First-principles data

monoclinic CaMgN$_{2}$Zn (P2/c); DFT-PBE (remark: doubtful); ε$_{s}$: 25
BeCdSi2P4 (I-4, no. 82), under 16 GPa; HSE06@PBE; theoretical VBM–CBM gap: 1.8 eV
trigonal AlLaO$_{3}$ (P3m1); DFT (LDA); mean atomic volume: 13 Å³/atom; vs lab value: AlLaO3 (Pm-3m): volume = 11.11 Å³/atom (diffraction)
InFe3O6 (R3); r²SCAN+rVV10; net spin moment: 0.5 μ_B/atom
trigonal Al$_{2}$BN$_{3}$ (P3m1), 2 GPa; DFT-PBE; direction-averaged hole mass m$_{h}$ (harmonic mean): 0.836 m_0
monoclinic CdMgO$_{6}$Zn$_{4}$ (P2/m), under biaxial strain of +1.6% in the (001) plane, other dimensions fixed; DFT (r2SCAN) (remark: doubtful); direction-averaged hole mass m$_{h}$ (harmonic mean): 0.757 m_0
cubic AsNi$_{6}$O$_{12}$Sb (F-43m); DFT (r2SCAN); largest atomic spin magnetic moment: 1.480 μ_B
lonsdaleite Ge; PBE+D3(BJ); mean atomic volume: 23 Å³/atom; vs lab value: Ge (Fd-3m): volume = 22.64 Å³/atom (298 K, diffraction)
rock salt HNa, ε_[001] = -2.4%, uniaxial; DFT (LDA); average electron effective mass: 0.45 m_0
2H-Ag; DFT (r2SCAN); DOS near E$_{F}$ (about ±0.2 eV): 0.277 states/eV per atom; average Fermi velocity: 13.77 10⁵ m/s
trigonal ordered AlSe$_{0.75}$S$_{0.25}$ (P3m1); r²SCAN+D3(BJ); heat of formation: -0.9 eV atom⁻¹
LiBiO3 (R-3), on the lattice of LiNbO3; revPBE; direction-averaged hole mass m$_{h}$ (harmonic mean): 2.348 m_0
orthorhombic BaPb (Cmcm), biaxially strained by +0.8% in the (001) plane; DFT-PBEsol; theoretical VBM–CBM gap: 0.0 eV
ZnIn (Pmma); BLYP (remark: doubtful: it relaxed to a cell whose proportions differ from the given one's by over 8%); lowest zone-centre optic mode frequency (negative when imaginary): 10.67 cm⁻¹
Se$_{8}$Ta$_{3}$V, atomically thin sheet; DFT (LDA) (remark: doubtful); largest atomic spin magnetic moment: 0.258 μ_B
hexagonal CdS (P6$_{3}$mc), in the CdSe lattice; PET-OMat-S (machine-learned potential); arithmetic mean of the Voigt and Reuss shear moduli: 17.97 GPa; E$_{Hill}$: 44.03 GPa; elastic stiffness constant C$_{11}$: 52.05 GPa; elastic stiffness constant C$_{12}$: 16.80 GPa; elastic stiffness constant C$_{13}$: 11.52 GPa; elastic stiffness constant C$_{33}$: 56.32 GPa; vs lab value: unstrained CdS (P63mc): shear modulus = 15 GPa, Young's modulus = 42 GPa, C13 = 47.9 GPa; unstrained CdS (greenockite, P63mc): C12 = 54 GPa (single crystal, 298 K); unstrained CdS (hexagonal, P63mc): C33 = 93.61 GPa (single crystal, 298 K); unstrained CdS (wurtzite, P63mc): C11 = 84.31 GPa (single crystal, 300 K, adiabatic)
trigonal In$_{2}$LaN$_{3}$ (P-3m1); DFT (LDA); theoretical VBM–CBM gap: 0.2 eV
PbCd5S3Se3 (Cm); DFT-PBEsol; theoretical E$_{g}$^dir: 1.155 eV
D022 NbPd3 (I4/mmm); MACE-MPA-0 (machine-learned potential); mean atomic volume: 16 Å³/atom; vs lab value: volume = 15.01 Å³/atom (diffraction)
orthorhombic Hg$_{3}$SiTe (Pmmm); MACE-MPA-0 (machine-learned potential); heat of formation: 0.2 eV atom⁻¹
NbMoAl10 (R-3), -1% uniaxial strain along [0001]; DFT-PBEsol; mean atomic volume: 16 Å³/atom
rock salt CTa; DFT-PBE; cell parameter a: 4.477 Å; mass density: 14.28 g/cm³; average nearest-neighbor distance: 2.239 Å; shortest Ta–X distance (X in the first shell): 2.239 Å; longest Ta–X distance (X = first-shell neighbor): 2.239 Å; vs lab value: a = 4.456 Å, density = 14.48 g/cm³ (theoretical density)
monoclinic ordered SnS$_{0.5}$Se$_{0.5}$ (P2$_{1}$/c); hybrid DFT (HSE06) (remark: doubtful: it includes the strain energy of another functional's geometry); energy relative to the Pmn21 ordering: -0.901 meV atom⁻¹
monoclinic In$_{6}$SSe$_{3}$Te$_{2}$ (Cm), biaxially strained by -4.5% in the (010) plane; MACE-MPA-0+D3(BJ) (machine-learned potential); energy difference ΔE with respect to the unstrained lattice: 19.98 meV atom⁻¹; direction-averaged in-plane stress σ$_{ip}$ (positive for tension): -2.332 GPa
cubic ordered Sr$_{0.25}$Ca$_{0.75}$F$_{2}$ (Pm-3m); DFT-PBEsol; cell parameter a: 5.515 Å; mass density: 3.561 g/cm³; average nearest-neighbor distance: 2.376 Å; shortest F–X distance (X in the first shell): 2.370 Å; longest F–X distance (X = first-shell neighbor): 2.824 Å
tetragonal NiPdSi$_{2}$ (P4mm); DFT (r2SCAN); DOS near E$_{F}$ (about ±0.2 eV): 0.267 states/eV per atom; average Fermi velocity: 6.515 10⁵ m/s
GaAlN2 (P3m1), P3m1 order with 17% unlike pairs; hybrid DFT (HSE06); theoretical VBM–CBM gap: 3.7 eV
orthorhombic Ga$_{4}$NbSb$_{4}$Sc$_{2}$V (C222); PET-OMat-S (machine-learned potential); lowest zone-centre optic mode frequency (negative when imaginary): -41.15 cm⁻¹
hexagonal PSe$_{4}$V (P-6m2); PBE+D3(BJ); mass density: 5.523 g/cm³; average nearest-neighbor distance: 2.517 Å; cell parameter a: 3.288 Å; lattice constant c: 12.78 Å; ⟨d⟩ from the P site to its 6 NNs: 2.552 Å
orthorhombic AuCl$_{6}$Cs$_{2}$In (Pmn2$_{1}$); PET-OMat-S (machine-learned potential); mean atomic volume: 34 Å³/atom
monoclinic ordered Na$_{0.5}$Li$_{0.5}$Ga$_{4}$ (C2/m); DFT-PBEsol; heat of formation: -0.1 eV atom⁻¹
cubic MgO$_{3}$Ti (Pm-3m); GW (G0W0@PBEsol); theoretical E$_{g}$^dir: 3.180 eV; vs lab value: MgO3Ti (geikielite, R-3): band gap = 3.7 eV